{"formula": "cubic Ca2PdAu(111)", "sg": "Fm-3m, No. 225", "xc": "r2SCAN", "work function [eV]": 2.97}
{"formula": "CaF2-type cobalt disilicide(331)", "case": "non-spin-polarized", "measured": "CoSi2 (Fm-3m): work function = 4.77 eV (photoemission in ultrahigh vacuum)", "xc": "PBE", "work function [eV]": 4.87}
{"formula": "orthorhombic Ca2Ir2Ge(001)", "sg": "Immm, No. 71", "xc": "PBE", "work function [eV]": 2.07}
{"formula": "tetragonal ScTiCu4", "sg": "P4/nmm, No. 129", "xc": "PBE", "net magnetic moment [μB per atom]": 0.00}